Compound & Symmetry & System & experiment & Theory & Remark & Result \\
\hline
trigonal Ta7N9 & No. 150 & - & - & DFT-r2SCAN & - & modulus of elasticity in shear 163 GPa; Young's modulus 415 GPa \\
triclinic TlDy15O23(O2) & No. 1 & - & - & DFT-r2SCAN & 4f levels left out & calculated band gap 3.2 eV \\
monoclinic Ga2Sb4O9 & No. 4 & - & - & r2SCAN+rVV10 & - & calculated density 6.29 g/cm³; E_hull (compound itself excluded from the hull) 43 meV/atom; crystal binding energy relative to isolated atoms 4.46 eV/atom \\
cubic GeSe (germanium selenide) & No. 198 & - & GeSe (Pnma): bulk modulus 37.9 GPa & r2SCAN+rVV10 & - & bulk elastic modulus 18 GPa \\
monoclinic ZnSc3Ga5TiO15 & No. 12 & - & - & DFT-r2SCAN & - & enthalpy of formation -2.7 eV/atom \\
tetragonal GeNbSe & No. 129 & - & - & r2SCAN+rVV10 & - & enthalpy of formation -0.6 eV/atom \\
C54 titanium digermanide (111) surface & No. 70 & - & - & DFT-r2SCAN & - & workfunction 4.4 eV \\
orthorhombic magnesium germanium nitride & - & Li(Mg) defect & - & the study of a defect (r2SCAN, against HSE06's band edges, with one trapped carrier's self-interaction removed) & - & dopant formation energy ΔEf at EF = E_VBM + Eg/2 1.47 eV \\
KY2CuTeSe3 & Cmcm & neutral Te vacancy & - & r2SCAN+rVV10 & - & total magnetic moment difference (cell with one vacancy minus perfect cell) 0.00 μB \\
orthorhombic Y2NiSi3 & No. 20 & - & - & DFT-r2SCAN & - & modulus of elasticity in shear 76 GPa; Young's modulus 187 GPa \\
Mn2Co2Ni2SnGe & Pmmm & (112) surface & - & DFT-r2SCAN & - & γ_surf 1.6 J m⁻² \\
PdPbSn & Cmce & (311) surface & - & DFT-r2SCAN & - & γ_surf 0.5 J m⁻² \\
rhombohedral Ac3BiSe3 & No. 161 & - & - & DFT-r2SCAN & - & V/N 32 Å³ per atom \\
MgGa2SnN4 & I-42m & interstitial Na & - & the study of a defect (r2SCAN, against HSE06's band edges) & - & energy of formation of the defect with the Fermi energy at the gap centre, in the growth limit that favours it 2.97 eV; formation energy of interstitial Na at mid-gap, referenced to elemental Na 2.37 eV \\
tetragonal Zn4Be16Se19 & No. 82 & - & - & evGW0 & - & calculated band gap 3.8 eV \\
monoclinic BaMg16Zn15Te32 & No. 5 & - & - & HSEsol & - & calculated density 4.67 g/cm³ \\
monoclinic Ag24CAs7HS31 & No. 8 & - & - & r2SCANh & - & magnetic moment 0.0 Bohr magnetons per atom \\
BiNb2O6 & Pnma & - & - & DFT-r2SCAN & - & V/N 13 Å³ per atom \\
2H-MoS2 & P63/mmc & - & - & DFT-HSE06 & - & calculated band gap 1.4 eV \\
monoclinic Cs4AsCl3 (100) surface & No. 4 & - & - & r2SCAN+rVV10 & - & γ_surf 0.2 J m⁻² \\
Bi2CdO6 & P321 & - & - & DFT-r2SCAN & - & calculated density 8.32 g/cm³; E_hull (compound itself excluded from the hull) 37 meV/atom; crystal binding energy relative to isolated atoms 3.51 eV/atom \\
rhombohedral Cu2MgSn3S8 & No. 166 & - & - & r2SCAN+rVV10 & - & magnetic moment 0.0 Bohr magnetons per atom \\
cubic Ti3SbN (100) surface & No. 221 & - & - & DFT-r2SCAN & - & γ_surf 1.2 J m⁻² \\
cubic Sc2CoGa & No. 225 & - & - & DFT-r2SCAN & - & bulk elastic modulus 93 GPa \\